r2SCAN+U run on GeVF5 in C2/c finished: magnetic moment per atom = 0.29 Bohr magnetons per atom
DFT (r2SCAN) run on NaGdO₂ in I4₁/amd, #141 finished: magnetic moment per atom = 0.00 Bohr magnetons per atom
DFT (r2SCAN) run on EuZn₂As₂ in P3̄m1, #164 finished: magnetic moment per atom = 1.40 Bohr magnetons per atom [experimental value: saturation moment per atom = 1.4 μB (trigonal, single crystal, 2 K, VSM magnetization)]
DFT (r2SCAN) run on Sr₂PtN₂ in I4/mmm, #139 finished: magnetic moment per atom = 0.00 Bohr magnetons per atom
r2SCAN+U run on Ca₄MnF₁₀ in R3̄m, #166 finished: magnetic moment per atom = 0.00 Bohr magnetons per atom
r2SCAN+rVV10 run on TiMoTe3F in P3m1 finished: magnetic moment per atom = 0.17 Bohr magnetons per atom
DFT (r2SCAN) run on Ba₂Cu₂GaF₁₂ in P1̄, #2 finished: magnetic moment per atom = 0.00 Bohr magnetons per atom
r2SCAN+U run on CaInMo₂O₈ in I4̄, #82 finished: magnetic moment per atom = 0.00 Bohr magnetons per atom
r2SCAN+U run on ZrMoO₄ in I4₁/amd, #141 finished: magnetic moment per atom = 0.33 Bohr magnetons per atom
DFT (r2SCAN) run on BaIrO4 in P-1 finished: magnetic moment per atom = 0.00 Bohr magnetons per atom
DFT (r2SCAN) run on CrN in I4₁md, #109 finished: magnetic moment per atom = 0.00 Bohr magnetons per atom
DFT (r2SCAN) run on Sr2InRuO6 in P21/c finished: magnetic moment per atom = 0.00 Bohr magnetons per atom
DFT (r2SCAN) run on wurtz-stannite Cu₂FeSiS₄ finished: magnetic moment per atom = 0.00 Bohr magnetons per atom
r2SCAN+rVV10 run on AgNb₂F₁₂ in P1̄, #2 finished: magnetic moment per atom = 0.07 Bohr magnetons per atom
r2SCAN+rVV10 run on V₃MoS₈ in Cm, #8 finished: magnetic moment per atom = 0.21 Bohr magnetons per atom
r2SCAN+U run on Sr₂TiMoO₆ in C2/m, #12 finished: magnetic moment per atom = 0.00 Bohr magnetons per atom
r2SCAN+U run on åkermanite-type Sr₂CoSi₂O₇ finished: magnetic moment per atom = 0.00 Bohr magnetons per atom [experimental value: saturation moment per atom = 0.2917 μB (single crystal, in a saturating field, 2 K, high-field magnetization up to 32 T)]
r2SCAN+U run on olivine NiPO₄ finished: magnetic moment per atom = 0.17 Bohr magnetons per atom
DFT (r2SCAN) run on L12 VPt₃ finished: magnetic moment per atom = 0.34 Bohr magnetons per atom [experimental value: saturation moment per atom = 0.025 μB (4.2 K, high-field magnetization to 150 kOe)]
r2SCAN+U run on FeTi₂O₂(PO₄)₂ in P2₁/c, #14 finished: magnetic moment per atom = 0.27 Bohr magnetons per atom
r2SCAN+U run on Ni₂As₂O₇ in P1, #1 finished: magnetic moment per atom = 0.00 Bohr magnetons per atom
DFT (r2SCAN) run on spinel ZnCr₂S₄ finished: magnetic moment per atom = 0.86 Bohr magnetons per atom [experimental value: saturation moment per atom = 0.8571 μB (single crystal, in a saturating field, 1.5 K, pulsed-field magnetisation)]
r2SCAN+U+rVV10 run on Mn2PdO6 in C2/m finished: magnetic moment per atom = 0.00 Bohr magnetons per atom
DFT (r2SCAN) run on α-Cu₂As₂O₇ finished: magnetic moment per atom = 0.00 Bohr magnetons per atom
DFT (r2SCAN) run on NiFeS₄ in P2₁/c, #14 finished: magnetic moment per atom = 0.00 Bohr magnetons per atom
r2SCAN+U run on GaCrTeO₆ in P4₂nm, #102 finished: magnetic moment per atom = 0.00 Bohr magnetons per atom
r2SCAN+U run on MnAlCrO₄ spinel in Imma, #74 finished: magnetic moment per atom = 0.29 Bohr magnetons per atom [experimental value: MnAlCrO4 (spinel, Fd-3m): saturation moment per atom = 0.179 μB (0 K)]
r2SCAN+U run on ZnW₂O₆ in Cc, #9 finished: magnetic moment per atom = 0.11 Bohr magnetons per atom
r2SCAN+U+rVV10 run on Sr₃Fe₂O₅Br₂ in I4/mmm, #139 finished: magnetic moment per atom = 0.00 Bohr magnetons per atom
r2SCAN+U run on Mn₃GeO₆ in R3, #146 finished: magnetic moment per atom = 0.30 Bohr magnetons per atom
r2SCAN+U run on Ba2V2O5 in P4/mmm finished: magnetic moment per atom = 0.00 Bohr magnetons per atom
r2SCAN+U run on high-temperature tetragonal La₂NiO₄ finished: magnetic moment per atom = 0.00 Bohr magnetons per atom